First-principles data

compound  symmetry  system  experiment  functional  remark  result
Sr3Sb2P  P-62m  -  -  PBEsol  -  volume 33.1 Å³ per atom
Cd4SSe2Te  Amm2  at 8 GPa  -  HSE06  -  computed energy band gap 1.25 eV
RbSnTe2  I4/mcm  -  -  HSE06  -  computed energy band gap 0.00 eV
YIn2AlP4  I4/mmm  -  -  SCAN+rVV10  doubtful: it includes the strain energy of another functional's geometry  formation enthalpy -0.50 eV/atom
Nb2Cr3Fe  R-3m  -  -  MACE-MPA-0 (machine-learned potential)  -  Hill shear modulus 67.60 GPa; isotropic Young's modulus in the Voigt–Reuss–Hill (VRH) scheme 180.4 GPa; elastic stiffness coefficient c11 271.8 GPa; elastic stiffness coefficient c12 146.5 GPa; elastic stiffness coefficient c13 126.0 GPa; elastic stiffness coefficient c33 289.9 GPa
UBiTe  P4/nmm  +3% biaxial strain in the (001) plane  -  r2SCAN  -  volume 32.5 Å³ per atom
Zr4PtIn3  P4/mmm  -  -  rVV10  doubtful: it includes the strain energy of another functional's geometry  formation enthalpy -0.43 eV/atom
Sc2InS  R-3m  -  -  HSEsol  -  electronic density of states near the Fermi level (within about 0.2 eV) 0.374 states/eV per atom; Fermi-surface average of v_F 4.798 10⁵ m/s; Hill shear modulus 51.91 GPa; isotropic Young's modulus in the Voigt–Reuss–Hill (VRH) scheme 130.0 GPa; elastic stiffness coefficient c11 151.7 GPa; elastic stiffness coefficient c12 34.27 GPa
Cu2ZnSnS2Se2  P1  P1 order with 67% unlike pairs  -  r2SCAN  -  volume 21.4 Å³ per atom
CaYB2O6  R-3  -  -  WC  -  computed energy band gap 0.00 eV
TiSnS2Se2  Cm  -  -  optB86b-vdW  -  electronic density of states near the Fermi level (within about 0.2 eV) 0.258 states/eV per atom
Rb2FeF5  P4/mmm  +3% uniaxial strain along [001]  unstrained Rb2FeF5 (Pnma): volume 16.48 Å³/atom (diffraction)  HSE06  -  volume 20.0 Å³ per atom
Ru3Co3Ni  I4mm  -  -  PBEsol  -  net magnetic moment μ 0.52 μB/atom
SrTe3  P-42_1m  -  -  SevenNet-0 (machine-learned potential)  doubtful; without LO-TO splitting  highest optical phonon frequency at Γ 95 1/cm
BiO2  P42/mnm  started as Imma  BiO2 (P21/m): volume 23.80 Å³/atom (298 K, diffraction)  MS-B86bl  -  volume 15.8 Å³ per atom
Sr4ZnO5  I4  -  -  HSE06  -  computed energy band gap 4.09 eV
Sc2C  P-3m1  -  -  HISS  -  computed energy band gap 0.00 eV
MgRh4Al3  I4_1/amd  -  -  PET-MAD-S 1.6 (machine-learned potential)  -  Hill shear modulus 108.3 GPa; isotropic Young's modulus in the Voigt–Reuss–Hill (VRH) scheme 267.3 GPa; highest Gamma-point phonon wavenumber of the calculated cell 391.0 1/cm; ΔE relative to the P4/mmm configuration -0.706 meV atom⁻¹; Poisson's ratio ν_H in the Hill approximation 0.234; speed of sound (longitudinal, polycrystalline) 6.261 km s⁻¹
Mn2Zr2CSn2  I4/mmm  on the lattice of Mn2Zr2CGe2  -  HSEsol  doubtful: the run may have ended in a false, metastable or unconverged electronic or spin state  net magnetic moment μ 0.57 μB/atom
CdHg3MgTe5  R3m  -  -  r2SCAN  -  ρ 6.506 g/cm³; mean NN distance 2.830 Å; a-axis length 4.638 Å; c 56.58 Å; mean bond length between the Mg site and its 4 nearest neighbours 2.808 Å
Pd8AuGe2  C2/m  -3% biaxial strain in the (001) plane  -  r2SCAN  -  volume 15.0 Å³ per atom
NbMo6  R-3m  +1.2% biaxial strain in the (0001) plane  -  r2SCAN  -  strain along the (0001) plane normal -1.138 %
La2MoO6  I-42m  at 3 GPa  -  PBEsol  -  median energy of optical excitations 7.659 eV
Ta5B6  Cmmm  -  -  r2SCAN-L  doubtful: it includes the strain energy of another functional's geometry  formation enthalpy -0.76 eV/atom